rhombohedral PbBr2 (lead bromide) (#166) was studied in GLLB-SC, where its calculated band gap equals 4.48 eV. Experimentally, PbBr2 (Pnma) has a band gap of 4.1 eV (8 K, two-photon excitation spectroscopy). A sheet of WSeTe (P-3m1) (1 layer) was studied in HSE06@PBE, where its calculated band gap equals 1.83 eV.